DFT (PBEsol) gives high tridymite (SiO2) an enthalpy of formation of -2.9 eV/atom. Measurements on SiO2 (phase not stated) find a formation enthalpy of -217.7 kcal/mol (298 K, crystalline).
HSE06@PBE gives the zinc blende BP(110) surface (8.0 Å film) a conduction band minimum below the vacuum level of 4.7 eV.
DFT (PBE) gives the orthorhombic perovskite SrHfO3(001) surface (Pnma) (8.6 Å film) a conduction band minimum below the vacuum level of 2.1 eV.
r2SCAN meta-GGA gives a (010)-cut slab of InGaAlAs3 (about 10 Å thick ({100} on the underlying tetragonal axes), with P for the outermost As) a conduction band minimum below the vacuum level of 4.2 eV.
DFT (PBEsol) predicts that the InAuSb2(11-20) surface (R3m) (6.8 Å film) has a calculated minimum direct band gap of 0.387 eV.
PBE0@PBE gives the LaNbO4(001) surface (I4_1/a) (5.7 Å film) an ionization potential of 8.3 eV.
DFT (PBE) gives the orthorhombic PdSe2(100) surface (Pbca) (6.3 Å film) a vacuum work function of 5.1 eV. When PdSe2 (puckered pentagonal layered, Pbca) is measured, the work function is 4.88 eV (film, 20 layers, Kelvin probe force microscopy).
HSE06@PBE gives the (001) surface plane of thenardite (Na2SO4) (15.6 Å film) a conduction band minimum below the vacuum level of 1.9 eV.
DFT (PBEsol) gives the monoclinic ZrO2(001) surface (5.2 Å film) an ionization potential of 7.1 eV.
SevenNet-l3i5 (machine-learned potential) predicts that SnSi5C6 (P31m) has a V/N of 11 A^3/atom.
r²SCAN+D3(BJ)-ATM gives the C(10-11) surface (R-3) (7.1 Å film, hydrogen-capped) a calculated band-gap energy of 3.5 eV. In experiments on bulk C (diamond), the band gap is 5.5 eV (indirect, CVD diamond, EELS).
DFT (PBE) predicts that a neutral indium-on-scandium antisite defect (site 1 of 2) in Sc4In3N7 (C2/m) (28-atom cell) has a calculated widest DOS gap near the Fermi level E_F of 1.712 eV and a calculated highest occupied to lowest unoccupied eigenvalue gap of 1.712 eV.
DFT (PBEsol) gives Sr2Ca2AsPBr2 (I4/mmm) a V/N of 28 A^3/atom.
DFT (PBEsol) gives the ordered Mg0.25Cd0.25Zn0.5O(010) surface (Amm2) (11.8 Å film) a surface energy γ of 2.4 J m⁻².
rev-vdW-DF2 gives the (010) surface of SrSnS2 (P21/c) (17.5 Å film) an ionization potential of 4.1 eV.
DFT-LDA predicts that the CuPt-ordered In0.5Ga0.5Sb(11-20) surface (R3m) (4.4 Å film) has a conduction band minimum below the vacuum level of 4.0 eV.
PBE+D3(BJ) gives a two-dimensional crystal of BiSbTe3 (remark: doubtful) a conduction band minimum below the vacuum level of 4.5 eV.
HSE06@PBE gives the alpha-GeTe(11-20) surface (R3m) (8.4 Å film) a conduction band minimum below the vacuum level of 3.9 eV. Measurements on GeTe (R3m) find an electron affinity of 4.2 eV (2e+20 carriers per cm³, from Al-Al2O3-GeTe junction, tunnelling).
DFT (PBE) gives ordered Sn0.5Ge0.5Se0.5Te0.5 (R3m) (remark: doubtful: the gap is so narrow that the bands may be inverted) a directionally averaged hole effective mass (harmonic mean) of 0.179 m_0.
DFT (PBE) predicts that the CoCuAl2(100) surface (Pmn2_1) (4.1 Å film) has a D(E) averaged from about 0.2 eV below to about 0.2 eV above E_F of 0.633 states/eV per atom.
WC predicts that the BaAg2SnS4(001) surface (I222) (12.5 Å film) has an ionization potential of 5.0 eV.
PBE+D3(BJ) predicts that ordered ZrBr3.5Cl0.5 (P1) (remark: doubtful) has an effective mass of electrons of 3.05 m_0.
HSE06 hybrid DFT predicts that a sheet of SrBiTe2F (remark: doubtful: the k-mesh, or the interpolation on it, may be too coarse) has a calculated widest DOS gap near the Fermi level E_F of 0.935 eV and a calculated highest occupied to lowest unoccupied eigenvalue gap of 0.935 eV.
DFT (PBEsol) gives a neutral chlorine-on-lithium antisite defect in Li2FeCl4 (Cmmm) (28-atom cell, from the pure elements) a formation enthalpy of 3.8 eV.
DFT (PBE) predicts that tetragonal perovskite SrRuO3 (I4/mcm) has a V/N of 12 A^3/atom. In the lab, SrRuO3 (Pnma) shows a volume of 12.08 Å³/atom (diffraction).
PET-OMat-S (machine-learned potential) predicts that the (110) surface of β-HgS (F-43m) (12.5 Å film) has a surface energy γ of 0.2 J m⁻².
PBE+D4 predicts that zinc blende GaP has a calculated band-gap energy of 1.6 eV. Measurements on it find a band gap of 2.26 eV (cubic, 300 K).
DFT (PBE) gives MoNbO4 (P-42_1m) a V/N of 12 A^3/atom.
PET-OMat-S (machine-learned potential) gives TaMoN2 (P63/mmc) a single-crystal elastic constant C44 of 258.6 GPa, a polycrystalline Poisson's ratio ν (Hill average) of 0.224, a polycrystalline P-wave velocity of 7.495 km s⁻¹, a polycrystalline shear wave velocity of 4.468 km s⁻¹ and an elastic-constant Debye temperature T_D of 672.6 K.
LAK gives a neutral missing oxygen atom (site 4 of 4) in monoclinic LaTaO4 (P2_1/c) (24-atom cell, from the pure elements) (remark: doubtful: it includes the strain energy of another functional's geometry) a formation enthalpy of 6.8 eV.
MEAM (force field) predicts that NiCu (C2/m) has a V/N of 11 A^3/atom.
r2SCAN meta-GGA gives TiWAl4 (Amm2) a D(E) averaged from about 0.4 eV below to about 0.4 eV above E_F of 0.535 states/eV per atom.